Calculated properties

As measured, unstrained BaMg2Si2O7 (C2/c) has a volume of 13.19 Å³/atom (diffraction). We ran GGA-PBEsol on BaMg2Si2O7 (C2/c) (-1% uniaxial strain along [100]) and found that its volume is 13.0 Å³ per atom.

Measurements on Y6WO12 (R-3) at ambient pressure find a volume of 13.45 Å³/atom (diffraction). When Y6WO12 (R-3) (at 8 GPa) is calculated with PET-OMAD-S (machine-learned potential), the volume is 12.6 Å³ per atom.

When Sc3RuCoGa4 (P-6) is calculated with SevenNet-l3i5 (machine-learned potential), the volume is 16.6 Å³ per atom.

When CSi4 (Imm2) (+4.5% biaxial strain in the (001) plane) is calculated with MEAM (force field), the volume is 17.0 Å³ per atom.

When PtNi3SiGe (P-6m2) is calculated with r2SCAN meta-GGA, the volume is 12.4 Å³ per atom.

We ran BEEF-vdW on NbMoTe4 (Amm2) and found that its volume is 27.6 Å³ per atom.

Experiment gives unstrained CeN (Fm-3m) a volume of 15.73 Å³/atom (diffraction). When rock-salt CeN (+1% biaxial strain in the (111) plane) is calculated with GGA-PBEsol, the volume is 15.7 Å³ per atom.

Measurements on C6H4ClNO2 (P-1) at ambient pressure find a volume of 11.01 Å³/atom (90 K, diffraction). When C6H4ClNO2 (P-1) (at 3 GPa) is calculated with PET-OMat-S+D3(BJ) (machine-learned potential), the volume is 9.5 Å³ per atom.

We ran r2SCAN meta-GGA on TiCrIr6 (P-6m2) and found that its volume is 13.9 Å³ per atom.

In the lab, C5H16N2O10P2 (P-1) shows a volume of 8.76 Å³/atom (193 K, diffraction). We ran rVV10 on C5H16N2O10P2 (P-1) and found that its volume is 8.7 Å³ per atom.

In the lab, C6H6N2O4S (Cc) shows a volume of 10.65 Å³/atom (291 K, diffraction). When C6H6N2O4S (Cc) is calculated with rVV10, the volume is 10.1 Å³ per atom.

We ran HSE06 hybrid DFT on InBAsSb (P4/mmm) and found that its volume is 20.4 Å³ per atom.

Experimentally, unstrained NbSe2 (P-6m2) has a volume of 22.24 Å³/atom (diffraction). When 1T-NbSe2 (P-3m1) (-1.2% uniaxial strain along [1-100]) is calculated with rVV10, the volume is 22.5 Å³ per atom.

Experiment gives Ca2CoWO6 (P21/c) a volume of 11.67 Å³/atom (diffraction). When double perovskite Ca2CoWO6 (spins ferromagnetic) is calculated with GGA-PBEsol, the volume is 11.3 Å³ per atom.

We ran GGA-PBEsol on FeAg2CuO4 (P2/m) (remark: doubtful) and found that its volume is 11.5 Å³ per atom.

When unstrained WAlO4 (C2/m) is measured, the volume is 9.78 Å³/atom (diffraction). When WAlO4 (Cmmm) (-0.75% biaxial strain in the (001) plane) is calculated with r2SCAN-L, the volume is 9.9 Å³ per atom.

We ran GGA-PBEsol on TiCoCu (I4mm) (+1.6% biaxial strain in the (001) plane) and found that its volume is 12.5 Å³ per atom.

We ran r2SCAN+D3(BJ) on beta-oxygen (O) (remark: doubtful) and found that its volume is 17.4 Å³ per atom.

When Mg2Cd2S3Se (Cmm2) is calculated with HSE06 hybrid DFT, the volume is 24.9 Å³ per atom.

When C3H6N8 (P-1) is measured, the volume is 8.57 Å³/atom (150 K, diffraction). We ran r2SCAN+rVV10 on C3H6N8 (P-1) and found that its volume is 8.2 Å³ per atom.

We ran SevenNet-0 (machine-learned potential) on Hf3Mn2Pd (P4/mmm) (-2% biaxial strain in the (110) plane) and found that its volume is 16.3 Å³ per atom.

When AlBN2 (P3m1) is calculated with GGA-PBEsol, the volume is 8.2 Å³ per atom.

We ran PET-OMAD-S (machine-learned potential) on Ga2B2N3As (R3m) and found that its volume is 10.6 Å³ per atom.

When Sc2C (P-3m1) (at 8 GPa) is calculated with HSE06 hybrid DFT, the volume is 16.5 Å³ per atom.

We ran PET-MAD-S 1.6 (machine-learned potential) on Zn3SSeTe (Imm2) (+1.5% uniaxial strain along [010]) and found that its volume is 23.6 Å³ per atom.

We ran r2SCAN meta-GGA on Mg2NaAlTe4 (I-42m) and found that its volume is 33.9 Å³ per atom.

We ran DFT-LDA on ZnPd2In (Fm-3m) and found that its volume is 15.0 Å³ per atom.

We ran r2SCAN meta-GGA on NaRhF6 (R-3) (+1% biaxial strain in the (0001) plane) (remark: doubtful: the cell may not be fully relaxed) and found that its volume is 13.9 Å³ per atom.

We ran r2SCAN meta-GGA on BaNbP2 (R-3m) and found that its volume is 22.6 Å³ per atom.

When CeFeGe2 (Cmcm) is calculated with HISS, the volume is 17.4 Å³ per atom.

We ran r2SCAN meta-GGA on Sc3YN2 (P63/mmc) and found that its volume is 16.9 Å³ per atom.

When HCdOF (Pmn21) is calculated with r2SCAN meta-GGA, the volume is 11.6 Å³ per atom.